{"formula": "SnSiO4", "sg": "P21212", "case": "(010) surface, 7.4 Å film", "xc": "SevenNet-0 (machine-learned potential)", "surface energy [J/m²]": 0.79}
{"formula": "ordered W₀.₅Mo₀.₅O₃", "sg": "Pm, no. 6", "case": "2D sheet, 2 layers", "xc": "HSE06@PBE", "remark": "doubtful", "electron affinity [eV]": 7.73}
{"formula": "W2C", "sg": "P-31m", "case": "neutral W vacancy, 27-atom cell, W-rich", "xc": "GGA-PBE", "defect formation energy [eV]": 1.58}
{"formula": "C1 N4 Zr5", "sg": "C2/m, no. 12", "case": "neutral vacant N site (VN) (site 2 of 2), 30-atom cell", "xc": "r²SCAN", "density of states within about 0.4 eV of the Fermi level [states/eV per atom]": 0.299}
{"formula": "As2 Mg6 P1 Sb1", "sg": "Fmm2, no. 42", "xc": "r²SCAN+D3(BJ)", "remark": "doubtful", "hole mass (harmonic mean over directions) [m_e]": 0.641}
{"formula": "Co2 Fe3 Ni1", "sg": "P4/mmm, no. 123", "xc": "MEAM (force field)", "bulk modulus [GPa]": 201}
{"formula": "Br6 Ge1 Mg1", "sg": "R3, no. 146", "xc": "DFT-LDA", "remark": "doubtful: it includes the strain energy of another functional's geometry", "energy of formation [eV per atom]": -1.15}
{"formula": "ordered Na₀.₅Li₀.₅Se", "sg": "P3m1, no. 156", "xc": "PET-OMat-S (machine-learned potential)", "volume [Å³ per atom]": 23.0}
{"formula": "F3 Lu2 N3 Y2", "sg": "Pm, no. 6", "xc": "GGA-PBE", "volume [Å³ per atom]": 14.6}
{"formula": "Ge1 Mo1 O6 Sr1", "sg": "P312, no. 149", "case": "(11-20) surface plane, 10.3 Å film", "xc": "GGA-PBE", "mean distance to the nearest neighbour [Å]": 1.877, "distance between the film's outermost nuclei [Å]": 9.950, "shortest distance between two atoms [Å]": 1.724}
{"formula": "ZrTiO4", "sg": "Pmc21", "xc": "RPBE", "calculated smallest direct gap [eV]": 2.887, "measured": "ZrTiO4 (alloy, Pbcn): band gap 3.65 eV (diffuse reflectance at room temperature)"}
{"formula": "ScGe", "sg": "Cmcm", "case": "(010) surface, 10.1 Å film", "xc": "PET-OMAD-S (machine-learned potential)", "surface energy [J/m²]": 1.06}